Computed values

According to r²SCAN, NbIr (P4/mmm, tetragonal) (uniaxially strained by +1% along [001]) has a cell parameter a of 2.851 Å, a lattice constant c of 3.915 Å, a crystallographic density Dx of 14.88 g/cm³, a mean NN distance of 2.810 Å, a shortest Nb–neighbor distance in the first coordination shell of 2.810 Å and a maximum first-shell Nb–neighbour separation r_max of 2.851 Å. As measured, unstrained NbIr (L1_0, P4/mmm) has a density of 15.2 g/cm³. As measured, unstrained NbIr (P4/mmm) has a = 2.848, c = 3.863 Å (diffraction). According to r²SCAN, Co4N (Pm-3m) (at 16 GPa) has a cell parameter a of 3.635 Å, a crystallographic density Dx of 8.636 g/cm³, a mean NN distance of 1.968 Å, a shortest N–neighbor distance in the first coordination shell of 1.817 Å, a maximum first-shell N–neighbour separation r_max of 1.817 Å and a volumetric change of -5.846 %. As measured, Co4N (Pm-3m) at ambient pressure has a = 3.738 Å. At the r2SCAN+D3(BJ) level, NbW3S3Se5 (P3m1) (+1% biaxial strain in the (0001) plane) shows a cell parameter a of 3.324 Å, a lattice constant c of 25.28 Å, a crystallographic density Dx of 7.794 g/cm³, a mean NN distance of 2.501 Å, a shortest Se–neighbor distance in the first coordination shell of 2.533 Å and a maximum first-shell Se–neighbour separation r_max of 2.545 Å. According to PBEsol, UCo2Si2 (Fmmm) (+3% biaxial strain in the (001) plane) has a cell parameter a of 5.581 Å, a b of 5.586 Å, a lattice constant c of 9.164 Å, a crystallographic density Dx of 9.580 g/cm³, a mean NN distance of 2.419 Å and a shortest Si–neighbor distance in the first coordination shell of 2.266 Å. According to HSE06, Mg2RuH6 (Fm-3m, cubic) has a cell parameter a of 6.577 Å, a crystallographic density Dx of 3.636 g/cm³, a mean NN distance of 1.814 Å, a shortest Ru–neighbor distance in the first coordination shell of 1.668 Å and a maximum first-shell Ru–neighbour separation r_max of 1.668 Å. According to PBEsol, Ba3Mn2S6 (I4/mmm, tetragonal) (spin-polarized, FM) has a cell parameter a of 4.622 Å, a lattice constant c of 24.81 Å, a crystallographic density Dx of 4.476 g/cm³ and a mean NN distance of 2.536 Å. At the r²SCAN level, NaZnCdInS4 (P1) shows a cell parameter a of 4.060 Å, a b of 7.135 Å, a lattice constant c of 7.645 Å, a crystallographic density Dx of 3.801 g/cm³ and a mean NN distance of 2.425 Å. At the r2SCAN+rVV10 level, W2CrSe4Te2 (P3m1, trigonal) shows a cell parameter a of 3.351 Å, a lattice constant c of 20.78 Å, a crystallographic density Dx of 8.139 g/cm³, a mean NN distance of 2.560 Å, a shortest Cr–neighbor distance in the first coordination shell of 2.594 Å and a maximum first-shell Cr–neighbour separation r_max of 2.594 Å. According to r2SCAN+D3(BJ), ZrSnPtSe3Te3 (Cm, monoclinic) has a cell parameter a of 37.60 Å, a b of 3.886 Å, a lattice constant c of 6.716 Å, a crystallographic density Dx of 7.048 g/cm³, a mean NN distance of 2.690 Å and a conventional unit cell angle β of 100.2 deg. According to HSE06, Rb2FeF5 (P4/mmm, tetragonal) (uniaxially strained by -1.5% along [001]) has a cell parameter a of 6.336 Å, a lattice constant c of 3.906 Å, a crystallographic density Dx of 3.407 g/cm³, a mean NN distance of 2.190 Å, a shortest F–neighbor distance in the first coordination shell of 1.918 Å and a maximum first-shell F–neighbour separation r_max of 1.953 Å. According to r²SCAN, TaMoRuCo5 (Pmm2, orthorhombic) has a cell parameter a of 3.616 Å, a b of 3.649 Å, a lattice constant c of 7.255 Å, a crystallographic density Dx of 11.67 g/cm³ and a mean NN distance of 2.529 Å. At the HSE06 level, ScAl3N4 (R3m) shows a cell parameter a of 3.165 Å, a lattice constant c of 31.44 Å, a crystallographic density Dx of 3.323 g/cm³, a mean NN distance of 1.911 Å, a shortest Sc–neighbor distance in the first coordination shell of 2.013 Å and a maximum first-shell Sc–neighbour separation r_max of 2.139 Å. At the r2SCAN+D3(BJ) level, ordered Hf0.75Ti0.25Se2 (R-3m, rhombohedral) shows a cell parameter a of 7.402 Å, a lattice constant c of 18.92 Å, a crystallographic density Dx of 6.742 g/cm³, a mean NN distance of 2.613 Å, a shortest Hf–neighbor distance in the first coordination shell of 2.652 Å and a maximum first-shell Hf–neighbour separation r_max of 2.654 Å. At the r²SCAN level, Mg5Zr4 (I4/mmm, tetragonal) shows a cell parameter a of 9.814 Å, a lattice constant c of 4.255 Å, a crystallographic density Dx of 3.942 g/cm³, a mean NN distance of 3.095 Å, a shortest Zr–neighbor distance in the first coordination shell of 3.083 Å and a maximum first-shell Zr–neighbour separation r_max of 3.329 Å. According to r²SCAN, ScHfAu4 (C2/m) has a cell parameter a of 9.400 Å, a b of 3.562 Å, a lattice constant c of 7.077 Å, a crystallographic density Dx of 15.30 g/cm³, a mean NN distance of 2.879 Å and a conventional unit cell angle β of 112.1 deg. According to r²SCAN, Ti2Rh4Ni2B (I4/mmm, tetragonal) has a cell parameter a of 5.547 Å, a lattice constant c of 7.374 Å, a crystallographic density Dx of 9.302 g/cm³, a mean NN distance of 2.136 Å, a shortest Ti–neighbor distance in the first coordination shell of 2.692 Å and a maximum first-shell Ti–neighbour separation r_max of 2.775 Å. According to r²SCAN, Cu3Ni3Sn2 (Pm, monoclinic) (under biaxial strain of -2.4% in the (010) plane) has a cell parameter a of 4.570 Å, a b of 4.374 Å, a lattice constant c of 5.141 Å, a crystallographic density Dx of 9.762 g/cm³, a mean NN distance of 2.546 Å and a shortest Cu–neighbor distance in the first coordination shell of 2.532 Å. According to r²SCAN, Sc4RuCo (I422) has a cell parameter a of 6.311 Å, a lattice constant c of 5.775 Å, a crystallographic density Dx of 4.907 g/cm³, a mean NN distance of 2.732 Å, a shortest Sc–neighbor distance in the first coordination shell of 2.732 Å and a maximum first-shell Sc–neighbour separation r_max of 2.732 Å. At the HSE06 level, Na3AuTe2 (I4132) (+1.2% uniaxial strain along [111]) shows a cell parameter a of 11.43 Å, a crystallographic density Dx of 4.638 g/cm³, a mean NN distance of 2.895 Å, a shortest Na–neighbor distance in the first coordination shell of 3.185 Å, a maximum first-shell Na–neighbour separation r_max of 3.575 Å and an average transverse strain of -0.338 %. At the HSE06 level, Mg2SiS4 (P-3m1, trigonal) (uniaxially strained by +1% along [11-20]) shows a cell parameter a of 7.355 Å, a lattice constant c of 5.932 Å, a crystallographic density Dx of 2.432 g/cm³, a mean NN distance of 2.258 Å, a shortest Mg–neighbor distance in the first coordination shell of 2.555 Å and a maximum first-shell Mg–neighbour separation r_max of 2.720 Å. According to r²SCAN, Nb4W2Mo3 (P-3m1) (+0.5% biaxial strain in the (0001) plane) has a cell parameter a of 4.566 Å, a lattice constant c of 8.341 Å, a crystallographic density Dx of 11.33 g/cm³, a mean NN distance of 2.734 Å, a shortest W–neighbor distance in the first coordination shell of 2.689 Å and a maximum first-shell W–neighbour separation r_max of 2.819 Å. At the r²SCAN level, Pt5GaAs (P4/mmm, tetragonal) shows a cell parameter a of 3.954 Å, a lattice constant c of 7.061 Å, a crystallographic density Dx of 16.84 g/cm³, a mean NN distance of 2.603 Å, a shortest As–neighbor distance in the first coordination shell of 2.536 Å and a maximum first-shell As–neighbour separation r_max of 2.536 Å. According to PBEsol, Cu4MnTe3Se (Cm) has a cell parameter a of 8.073 Å, a b of 8.175 Å, a lattice constant c of 7.051 Å, a crystallographic density Dx of 6.636 g/cm³, a mean NN distance of 2.442 Å and a conventional unit cell angle β of 124.0 deg. At the HSE06 level, Ca2HfTiO6 (I4/m) (at 1.5 GPa) shows a cell parameter a of 5.470 Å, a lattice constant c of 7.938 Å, a crystallographic density Dx of 5.627 g/cm³, a mean NN distance of 2.052 Å, a shortest Ti–neighbor distance in the first coordination shell of 1.935 Å and a maximum first-shell Ti–neighbour separation r_max of 1.948 Å.